First-principles data

When interstitial H in PtAlSi (F-43m) is calculated with r2SCAN, the binding energy of one added H atom is -1.04 eV, the volume that one added H atom takes up is 5.5 Å³ and the change of the cell's net moment with one H atom added is 0.00 μB.

When O9Sr8 (#15) is calculated with r2SCAN, the mean surface energy of the equilibrium shape is 0.58 J/m², the share of the equilibrium shape on its main form of face is 69 %, the flatness of the equilibrium shape is 1, the elongation of the equilibrium shape is 1.12, the sphericity of the equilibrium shape is 0.80 and the formation energy of a 5 nm particle is -2.690 eV per atom.

We ran r2SCAN+rVV10 on O2Se (#40) and found that its net magnetic moment is 0.00 μB per atom.

We ran r2SCAN on the AgF2H(11-22) surface (#187) (remark: perhaps lowered by a distortion) and found that its surface energy is 0.25 J/m².

We ran r2SCAN on the LiN3Th2(110) surface (#71) and found that its surface energy is 0.98 J/m².

When the IrSn2(111) surface (#225) is calculated with learned potential, on a structure that it relaxed and DFT didn't, the adsorption energy of CO by a learned potential, on a structure that it relaxed and DFT didn't is -1.12 eV.

When ordered CaSe0.5S0.5 (#166) is calculated with r2SCAN+rVV10, the net magnetic moment is 0.00 μB per atom.

When Al3As4GaGe4O24 (#25) is calculated with r2SCAN+rVV10, the shear modulus is 153 GPa and the Young's modulus is 381 GPa.

When the hexagonal Laves phase Ir3Mg2Si(0001) surface is calculated with r2SCAN, the work function is 3.72 eV.

We ran r2SCAN+U on NiO6V2 (#12) and found that its density is 3.79 g/cm³.

When Nd2SSe2 (#62) is calculated with HSE06 (remark: 4f levels left out), the calculated band gap is 1.16 eV.

We ran DD-RSH-CAM with spin-orbit coupling on ordered MgSe0.5S0.5 (#59) and found that its calculated excess of the least direct gap over the band gap by DD-RSH-CAM is 0.06 eV.

When N9Zr7 (#162) (face: (0 0 1)) is calculated with r2SCAN, with faces that a learned potential relaxed and DFT didn't, the formation energy of a 5 nm particle, from slabs that a learned potential relaxed and DFT didn't is -1.549 eV per atom.

We ran r2SCAN+rVV10 on the (001) surface of CsThRu4Si2P2 (P4/mmm) and found that its surface energy is 0.49 J/m².

We ran r2SCAN+rVV10 on the (111) surface of Mg3In2Sn3As8 (P-42m) and found that its surface energy is 0.70 J/m².

When N2O9S2 (#15) is calculated with evGW0 from r2SCAN, the least direct gap by evGW0 is 5.07 eV.

We ran r2SCAN+U on CrGaO4 (#63) and found that its bulk modulus is 107 GPa.

When BiNi (#63) is calculated with r2SCAN, the shear modulus is 32 GPa and the Young's modulus is 85 GPa.

When Al2CaNi (#63) is calculated with r2SCAN, the calculated band gap is 0.00 eV.

When CaFe2O4-type CaGa2O4 (ion: Mn2+) is calculated with a hybrid's calculation of manganese's light (HSE06 ΔSCF on r2SCAN+U's structure, scaled to measurement) (remark: relaxed in a mixed state, so perhaps too high), the energy of Mn²⁺'s emission is 1.41 eV.

When the Ba4Cu3F4NaS4(102) surface (#111) is calculated with r2SCAN, the surface energy is 0.48 J/m².

When Rh2ScTe2Y (#115) is calculated with r2SCAN+rVV10, the volume is 21.5 Å³ per atom.

We ran DD-r2SCANH with spin-orbit coupling on Cd3LaPSe3 (#160) and found that its excess of the least direct gap over the band gap by DD-r2SCANH is 0.00 eV.

We ran r2SCAN on the (010) surface of Sr2ZnWO6 (P21/c) and found that its surface energy is 1.01 J/m².